Computed values

BaSm2ZnO5 in Pnma, #62 / B3LYP / ε_s: 25.8; vs lab value: static permittivity = 19.5 (ceramic, microwave frequency)
B1 strontium monoselenide / r²SCAN+D4 / ε_s: 10.3; vs lab value: static permittivity = 8.5
monazite-(Nd) (neodymium(III) phosphate) / HSEsol / ε_s: 10.4; vs lab value: static permittivity = 10.3 (ceramic, microwave frequency)
thenardite (Na2SO4) in Fddd / r²SCANh / ε_s: 5.2; vs lab value: static permittivity = 7.9 (298 K)
zinc chromite in Fd-3m, #227 / PBEsol+U (remark: on the crystal relaxed again in that, with a U of 2.8 eV on Cr) / ε_s: 9.8
orthorhombic germanium(II) selenide / r²SCAN / ε_s: 16.1
CaWO4 in I41/a / RPBE / ε_s: 12.8; vs lab value: static permittivity = 10.7 (powder, microwave permittivity measurement)
cubic boron monoarsenide in F-43m, #216 / r²SCANh / ε_s: 9.0
tetragonal zirconium(IV) oxide / r²SCANh / ε_s: 49.9; vs lab value: static permittivity = 26 (tetragonal, ceramic, 298 K, at 100 kHz)
rock-salt KCl in Fm-3m / RPBE / ε_s: 6.6; vs lab value: static permittivity = 4.68 (NaCl structure)
Ba5Nb4O15 in P-3m1 / r²SCAN+D4 / ε_s: 64.7; vs lab value: static permittivity = 40 (ceramic, at microwave frequencies)
chalcopyrite-type zinc tin diphosphide / HSEsol / ε_s: 11.8; vs lab value: static permittivity = 10 (chalcopyrite, 300 K)